Within rev-vdW-DF2, MoReTe$_{4}$ (P$\bar{6}$m2) (P = 1 GPa) is found to have a lattice parameter a of 3.563 angstrom, a unit-cell edge length c of 13.54 angstrom, a D$_{calc}$ of 8.839 g cm⁻³, an average distance from each atom to its closest neighbor of 2.714 angstrom, a minimum first-shell coordination distance d$_{min}$ of Te of 2.693 angstrom and a longest Te–neighbour distance in the first coordination sphere of 2.734 angstrom.
Within DFT (PBE), ordered Co$_{2}$Hf$_{0.5}$Zr$_{0.5}$Si$_{2}$ (C2/m) is found to have a lattice parameter a of 10.33 angstrom, a b-axis lattice constant of 3.736 angstrom, a unit-cell edge length c of 7.469 angstrom, a D$_{calc}$ of 7.632 g cm⁻³, an average distance from each atom to its closest neighbor of 2.367 angstrom and a conventional unit-cell parameter β of 111.2 degrees.
Within DFT-LDA, ordered W$_{0.2}$Mo$_{0.8}$ (I4/m) is found to have a lattice parameter a of 6.969 angstrom, a unit-cell edge length c of 3.112 angstrom, a D$_{calc}$ of 12.47 g cm⁻³, an average distance from each atom to its closest neighbor of 2.696 angstrom, a minimum first-shell coordination distance d$_{min}$ of Mo of 2.695 angstrom and a longest Mo–neighbour distance in the first coordination sphere of 2.699 angstrom.
Within PBE+D3(BJ), ordered InTe$_{0.5}$Se$_{0.25}$S$_{0.25}$ (P3m1) is found to have a lattice parameter a of 4.136 angstrom, a unit-cell edge length c of 16.71 angstrom, a D$_{calc}$ of 5.539 g cm⁻³ and an average distance from each atom to its closest neighbor of 2.715 angstrom.
PdAu (R$\bar{3}$m) ((10$\bar{1}$0) plane strained biaxially by +2.25%) was studied in DFT (PBEsol), where its lattice parameter a equals 2.795 angstrom, its unit-cell edge length c equals 14.09 angstrom, its D$_{calc}$ equals 15.51 g cm⁻³, its average distance from each atom to its closest neighbor equals 2.795 angstrom, its minimum first-shell coordination distance d$_{min}$ of Au equals 2.795 angstrom and its longest Au–neighbour distance in the first coordination sphere equals 2.893 angstrom.
SnBi (Cmce) (-1.5% uniaxial strain along [010]) was studied in DFT (PBE), where its lattice parameter a equals 11.43 angstrom, its b-axis lattice constant equals 6.386 angstrom, its unit-cell edge length c equals 6.600 angstrom, its D$_{calc}$ equals 9.035 g cm⁻³, its average distance from each atom to its closest neighbor equals 3.224 angstrom and its minimum first-shell coordination distance d$_{min}$ of Sn equals 3.119 angstrom.
Within DFT (PBE), ordered In$_{1.5}$Al$_{0.5}$O$_{3}$ (R3) ((0001) plane strained biaxially by +1.2%) is found to have a lattice parameter a of 5.456 angstrom, a unit-cell edge length c of 14.12 angstrom, a D$_{calc}$ of 6.396 g cm⁻³, an average distance from each atom to its closest neighbor of 2.029 angstrom, a minimum first-shell coordination distance d$_{min}$ of O of 1.947 angstrom and a longest O–neighbour distance in the first coordination sphere of 2.321 angstrom.
ordered Ni$_{2}$Ge$_{0.5}$Si$_{0.5}$ (Pmn2$_{1}$) (uniaxially strained by -1% along [010]) was studied in DFT (PBEsol), where its lattice parameter a equals 3.757 angstrom, its b-axis lattice constant equals 4.946 angstrom, its unit-cell edge length c equals 7.111 angstrom, its D$_{calc}$ equals 8.433 g cm⁻³, its average distance from each atom to its closest neighbor equals 2.326 angstrom and its minimum first-shell coordination distance d$_{min}$ of Ge equals 2.332 angstrom.
Within DFT (PBEsol), SrScSn$_{2}$Si$_{2}$ (Amm2) is found to have a lattice parameter a of 6.374 angstrom, a b-axis lattice constant of 4.208 angstrom, a unit-cell edge length c of 10.18 angstrom, a D$_{calc}$ of 5.182 g cm⁻³, an average distance from each atom to its closest neighbor of 2.877 angstrom and a minimum first-shell coordination distance d$_{min}$ of Sn of 2.845 angstrom.
RuIr (P4/mmm) was studied in DFT (PBE), where its lattice parameter a equals 2.707 angstrom, its unit-cell edge length c equals 3.841 angstrom, its D$_{calc}$ equals 17.30 g cm⁻³, its average distance from each atom to its closest neighbor equals 2.707 angstrom and its shortest Ru nearest-neighbor distance equals 2.707 angstrom.
LiInAuSn (F$\bar{4}$3m) was studied in r2SCAN meta-GGA, where its lattice parameter a equals 6.890 angstrom, its D$_{calc}$ equals 8.885 g cm⁻³ and its average distance from each atom to its closest neighbor equals 2.983 angstrom.
Within DFT (PBEsol), ZnP2O6 (Cc) (-1% uniaxial strain along [010]) is found to have a lattice parameter a of 7.695 angstrom, a b-axis lattice constant of 7.588 angstrom, a unit-cell edge length c of 16.48 angstrom, a D$_{calc}$ of 3.085 g cm⁻³, an average distance from each atom to its closest neighbor of 1.563 angstrom and a minimum first-shell coordination distance d$_{min}$ of P of 1.488 angstrom. When ZnP2O6 (Cc) is measured, a = 7.635, b = 7.608, c = 16.335 Å (single crystal, 293 K, single-crystal X-ray diffraction, on the paper's own axes). When unstrained ZnP2O6 (amorphous) is measured, the density is 2.88 g/cm³ (melt-quenched glass).